CsCuO (cesium copper oxide) [I4/mmm, tetragonal] (temperature: 300) was studied in r2SCAN+U, where its largest eigenvalue of κ<sub>lat</sub> (r2SCAN+U, phonon BTE, T = 300 K) equals 1.33 W m-1 K-1, its average lattice thermal conductivity of the isotopically pure crystal at 300 K (BTE, r2SCAN+U) equals 1.23 W m-1 K-1, its Γ<sub>4ph</sub>/Γ<sub>total</sub> of heat-carrying phonons at 300 K (r2SCAN+U, BTE) equals 12.0 %, its phonon mean free path at 50% cumulative lattice thermal conductivity at 300 K (BTE, r2SCAN+U) equals 14.1 nm, its a-axis lattice thermal conductivity κ<sub>lat</sub> at 300 K (r2SCAN+U, phonon BTE) equals 1.18 W m-1 K-1 and its r2SCAN+U phonon thermal conductivity in the b direction at 300 K from the Boltzmann transport equation equals 1.18 W m-1 K-1.

Within r2SCAN+rVV10, SnGeBr8 [F-43m] is found to have a volume per atom of 35 A^3/atom.

Within r2SCAN+U, Tl<sub>2</sub>Pb<sub>2</sub>VO<sub>5</sub> (thallium lead vanadium oxide) [P2<sub>1</sub>/m, monoclinic] is found to have a volume per atom of 27 A^3/atom.

Within r2SCANh, Al2AsP [P-4m2] is found to have an electronic dielectric constant of 7.48, a lowest zone-center optical phonon frequency of 132 cm^-1 and a wavenumber of the highest vibrational mode at the Brillouin zone center with TO–LO splitting of 468 cm^-1.

Fe<sub>5</sub>CoB<sub>2</sub> (iron cobalt boride) [Pmmn, orthorhombic] was studied in r2SCAN meta-GGA, where its computed E<sub>gap</sub> equals 0.0 eV.

Within Boltzmann equation in r2SCAN, Sc<sub>2</sub>SnTe<sub>4</sub> (scandium tin telluride) [Pnma, orthorhombic] (temperature: 300) is found to have a mean relative phonon linewidth at 300 K (BTE, r2SCAN) of 17.78 %.

Experiment gives Hg2GeTe4 (I-4) a band gap of 0.4 eV (polycrystal, Goldsmid-Sharp estimate from the measured Seebeck maximum). Within HSE06 hybrid DFT, Hg<sub>2</sub>GeTe<sub>4</sub> [P2<sub>1</sub>2<sub>1</sub>2<sub>1</sub>, orthorhombic] is found to have a computed direct band gap of 0.75 eV.

Within r2SCAN+rVV10, 1T-NbS<sub>2</sub> is found to have an ω<sub>p</sub>,a of 5.32 eV, a b-axis plasma frequency of 5.32 eV, a Drude plasma frequency for E ∥ c of 2.03 eV and a highest Drude plasma frequency along any direction of 5.32 eV.

The (110) surface of Ba<sub>2</sub>WO<sub>5</sub> (barium tungsten oxide) [Cmc2<sub>1</sub>, orthorhombic] was studied in r2SCAN meta-GGA (remark: may be polar), where its specific surface energy equals 1.5 J m-2.

Within HSE06 hybrid DFT, KCuO2 [Pmmm] is found to have a computed E<sub>gap</sub> of 2.6 eV.

BaSr<sub>2</sub>CaSnSeS<sub>4</sub> [Cmc2<sub>1</sub>, orthorhombic] was studied in r2SCAN+rVV10, where its magnetization M equals 0.0 μ_B/atom.

Within r2SCAN meta-GGA, LiMgMn2GeAs [P4/nmm] is found to have a volume per atom of 18 A^3/atom.

Hg<sub>2</sub>Mo<sub>2</sub>O<sub>7</sub> (mercury molybdenum oxide) [P-1, triclinic] was studied in HSE06 hybrid DFT, where its computed E<sub>gap</sub> equals 3.0 eV.

Within r2SCAN meta-GGA, ScSbO<sub>4</sub> [Pmmm, orthorhombic] is found to have a volume per atom of 12 A^3/atom.

ZnAlON [Pna2<sub>1</sub>, orthorhombic] was studied in r2SCANh, where its magnetization M equals 0.0 μ_B/atom.

MnPd<sub>3</sub> intermetallic [P6<sub>3</sub>/mmc, hexagonal] was studied in r2SCAN meta-GGA, where its compression modulus equals 161 GPa.